DFT (LDA) run on CoIr (space group P63/mmc, #194), under biaxial strain of +3.6% in the (0001) plane (remark: not the ground state) finished: net moment = 0.8 μB/atom
DFT (LDA) run on PdCo3 (space group Pmm2, #25) finished: net moment = 1.3 μB/atom
DFT-PBEsol run on Sn4VS9Se (space group P3m1, #156), under biaxial strain of +2.4% in the (0001) plane finished: net moment = 0.1 μB/atom
DFT-PBEsol run on CoFeLa2O6 (space group P-1, #2) finished: net moment = 0.5 μB/atom
DFT-PBE run on NiMnP (space group P-62m) finished: net moment = 0.8 μB/atom
DFT-PBEsol run on PbCrO4 (space group Cmmm, #65), under biaxial strain of +1% in the (001) plane finished: net moment = 0.3 μB/atom
WC run on Ni5CoFe6 (space group P4/mmm, #123), under biaxial strain of +3% in the (001) plane finished: net moment = 1.7 μB/atom
DFT-r2SCAN run on CrK3F7 (space group P4/mbm, #127) finished: net moment = 0.2 μB/atom
DFT-r2SCAN run on MnBaS3 (space group P63/mmc, #194), magnetic ordering: ferromagnetic finished: net moment = 0.6 μB/atom
TPSS run on PdFe3N (space group Pm-3m, #221) finished: net moment = 1.6 μB/atom
r2SCAN0 run on VHfO4 (space group P-4m2, #115) finished: net moment = 0.2 μB/atom
vdW-DF-C09 run on CoFeF4 (space group Cmmm, #65), uniaxial [010] strain of -2.4% finished: net moment = 0.2 μB/atom
DFT-r2SCAN run on Zn2AlPtEu (space group Imm2, #44) finished: net moment = 1.4 μB/atom
BLYP run on TlFe2 (space group Cmmm, #65) (remark: not the ground state) finished: net moment = 0.0 μB/atom
DFT-r2SCAN run on CoTi (space group Pm-3m, #221) finished: net moment = 0.4 μB/atom
LDA (VWN) run on CoMnP (space group Pnma, #62) finished: net moment = 0.9 μB/atom; vs measured: net moment = 1.01 μB/atom (from the magnetisation)